MgGa2PbN4 (space group Pmm2), on the lattice of MgGa2SnN4 | HSE06 | calculated minimum vertical band gap: 1.216 eV
Ga7P4As2Sb (space group R3m, no. 160) | HSE06 (remark: doubtful: it includes the strain energy of another functional's geometry) | E_form: -0.42 eV/atom
NbPt2Cu (space group P4/mmm) | LDA | electronic density of states near the Fermi level (within about 0.2 eV): 1.250 states/eV per atom | Fermi-surface average of v_F: 2.733 10⁵ m/s
CdBi4Sb4Se (space group R3m, no. 160) | SevenNet-l3i5 (machine-learned potential) | average volume per atom: 41.5 Å³/atom
CdGaAsS (space group R3m, no. 160) | LDA | average volume per atom: 23.0 Å³/atom
GaSb, +6.75% shear strain between [110] and [001] | vdW-DF-C09 (remark: without LO-TO splitting) | ω_max(Γ): 223 cm^-1; vs expt.: GaSb (F-43m): highest zone-centre phonon = 226 cm⁻¹ (by Raman scattering, on a bulk sample)
Pd2AuIn (space group P4/mmm, no. 123) | MACE-MPA-0 (machine-learned potential) | second-order elastic constant C44: 64.84 GPa | ν_H: 0.348 | aggregate compressional wave velocity V_P: 3.901 km/s | speed of sound (shear waves, polycrystal): 1.885 km/s | Debye temperature Θ_D from the average sound velocity: 244.6 K
LuAg2GaS4 (space group I-4, no. 82) | r²SCAN+D3(BJ)-ATM | m_e*: 0.29 m_0
SrMgGe (space group Pnma, no. 62) | r2SCAN | average volume per atom: 25.7 Å³/atom
TiTaNbIr (space group F-43m, no. 216) | r2SCAN | cell parameter a: 6.368 Å | ρ: 13.22 g cm⁻³ | ⟨d_NN⟩: 2.758 Å | shortest bond length from Nb to its first coordination sphere: 2.758 Å | maximum distance from Nb to its first-shell neighbors: 2.758 Å
NaLi2ScP2 (space group P-3m1, no. 164) | PBEsol | average volume per atom: 16.4 Å³/atom
B3N2P (space group Imm2, no. 44), +3.6% biaxial strain in the (100) plane, other dimensions held | SOGGA11 | lowest optical phonon frequency at Γ (imaginary shown as negative): 353.6 cm^-1
CsTiO6Cl (space group P312, no. 149) | r²SCAN-L | calculated minimum vertical band gap: 1.378 eV
TaRu2 (space group P-6m2, no. 187) | HSE06 (remark: without LO-TO splitting) | ω_max(Γ): 259 cm^-1
ordered Ga0.8Al0.2P (space group I-4, no. 82) | PBEsol | second-order elastic constant C13: 61.54 GPa | second-order elastic constant C33: 133.1 GPa | second-order elastic constant C44: 65.41 GPa | ν_H: 0.249 | Vickers hardness H_V from an empirical formula: 7.753 GPa | aggregate compressional wave velocity V_P: 6.371 km/s
Ge3S5Se (space group Cm) | HSE06 | calculated minimum vertical band gap: 1.013 eV
Ti2Sn (space group P63/mmc) | PET-OMat-S (machine-learned potential) | E_form: -0.33 eV/atom
Sc2Te2S (space group R-3m) | vdW-DF2 | bulk modulus: 27 GPa
Na2Cu2SSe (space group Amm2, no. 38) | r2SCAN (remark: doubtful) | direction-averaged hole mass m_h (harmonic mean): 0.524 m_0
Nb3CO2 (space group Amm2) | MACE-MPA-0 (machine-learned potential) (remark: doubtful: it relaxed to a cell whose proportions differ from the given one's by over 8%) | average volume per atom: 11.5 Å³/atom
FeCu2Ga4 (space group I4/mmm), -2% biaxial strain in the (100) plane | PBEsol | lowest optical phonon frequency at Γ (imaginary shown as negative): 61.58 cm^-1
Hf2TiAg (space group P4/mmm) | LDA | E_form: -0.09 eV/atom
B2 AuMg (space group Pm-3m), +2.25% biaxial strain in the (001) plane, other dimensions held | SOGGA | electronic density of states near the Fermi level (within about 0.2 eV): 0.288 states/eV per atom | Fermi-surface average of v_F: 13.30 10⁵ m/s | ΔE vs. the undeformed cell: 9.643 meV per atom | average of the two in-plane principal stresses (tension taken as positive): 3.911 GPa
BaMgSe2 (space group P6_3/mmc, no. 194) | PBEsol | second-order elastic constant C13: 31.44 GPa | second-order elastic constant C33: 97.43 GPa | second-order elastic constant C44: 27.36 GPa | ν_H: 0.291 | aggregate compressional wave velocity V_P: 4.032 km/s | speed of sound (shear waves, polycrystal): 2.190 km/s